RbVBr₃, (101̄0) surface slab, t ≈ 13 Å, outermost Rb atoms replaced with Cs
functional: DFT-r2SCAN
largest local magnetic moment (spin contribution): 2.643 μ_B

rhombohedral CsReF₆ in R3̄, (112̄0) surface plane, d_slab = 4.0 Å
functional: DFT-HSE06
largest local magnetic moment (spin contribution): 1.132 μ_B

Cu2Te2O5Cl2 in P-4
functional: LDA+U
remark: not the ground state
largest local magnetic moment (spin contribution): 0.631 μ_B
experimental value: ordered moment 0.67 μB (single crystal, for Cu, 1.5 K, single-crystal neutron diffraction)

Ag2CoAlF7 in Imma
functional: DFT-PBEsol
largest local magnetic moment (spin contribution): 2.622 μ_B

tetragonal Ba₂FeO₂F₂ in I4/mmm
functional: DFT-HSE06
largest local magnetic moment (spin contribution): 3.648 μ_B

trigonal Eu₂O₂S in P3̄m1, (101̄1) surface plane, d_slab = 11.9 Å
functional: DFT-HSE06
largest local magnetic moment (spin contribution): 6.005 μ_B

CrSCl in Pmmn
functional: DFT-HSE06
largest local magnetic moment (spin contribution): 2.837 μ_B

rhombohedral RbHoS₂ in R3̄m
functional: PBEsol+SOC
remark: not the ground state
largest local magnetic moment (spin contribution): 3.633 μ_B
largest absolute orbital contribution to an atom's magnetic moment: 3.802 μ_B

monoclinic Co₂P₂O₇ in P2₁/c
functional: r2SCAN+rVV10
remark: not the ground state
largest local magnetic moment (spin contribution): 2.655 μ_B

monoclinic CsAgF₃ in C2/m, Cu_Ag, site fraction 1/6
functional: DFT-PBEsol
remark: doubtful
largest local magnetic moment (spin contribution): 0.370 μ_B

CuMnBr6 in C2/m
functional: DFT-HSE06
remark: doubtful
largest local magnetic moment (spin contribution): 3.650 μ_B

IrNi5Cu2 in Immm
functional: DFT (LDA)
remark: doubtful: the smearing may have much effect on the result
largest local magnetic moment (spin contribution): 0.003 μ_B

monoclinic Na₂CrF₄ in P2₁/c, (010) surface plane, d_slab = 4.7 Å
functional: DFT-PBEsol
largest local magnetic moment (spin contribution): 3.109 μ_B

cubic Mg₂HfO₄ in Fd3̄m, N_O, x_N = 12.5%
functional: DFT-r2SCAN
remark: doubtful
largest local magnetic moment (spin contribution): 0.555 μ_B

Rb3WO3F3 in R3, H substituting for O, 1 in 9
functional: DFT-r2SCAN
remark: doubtful: two programs disagree under PBEsol
largest local magnetic moment (spin contribution): 0.397 μ_B

rhombohedral CaNi₂RuO₆ in R3, Heᵢ⁰, periodic cell with 40 atoms
functional: DFT-r2SCAN
largest local magnetic moment (spin contribution): 1.733 μ_B

monoclinic FrCuCl₃ in C2/c
functional: TM
largest local magnetic moment (spin contribution): 0.000 μ_B

rhombohedral LiLa₂FeO₆ in R3̄, W_Fe, site fraction 1/4
functional: r2SCAN+rVV10
remark: not the ground state; doubtful: the run may have ended in a false, metastable or unconverged electronic or spin state
largest local magnetic moment (spin contribution): 2.214 μ_B

NiBi2O6 in P42/mnm, (001) surface, 19.5 Å film
functional: DFT-HSE06
remark: doubtful
largest local magnetic moment (spin contribution): 1.658 μ_B

fergusonite GdTaO₄ in C2/c
functional: EV93
largest local magnetic moment (spin contribution): 6.757 μ_B

tetragonal Sr₂SnO₄ in P4₂/ncm, Mo_Sn, site fraction 1/4
functional: SCAN0
remark: doubtful: differences from other cells or methods may come from unequal k-meshes, smearings or other settings
largest local magnetic moment (spin contribution): 1.659 μ_B

cubic Cs₂NaTiF₆ in Fm3̄m, (110) surface plane, d_slab = 6.2 Å
functional: DFT-HSE06
largest local magnetic moment (spin contribution): 0.761 μ_B

monoclinic VPt₃SSe₇ in Pm
functional: HISS
largest local magnetic moment (spin contribution): 1.870 μ_B

trigonal MnS₂ in P3̄m1, two-dimensional structure, 3L
functional: SCAN+rVV10
largest local magnetic moment (spin contribution): 3.141 μ_B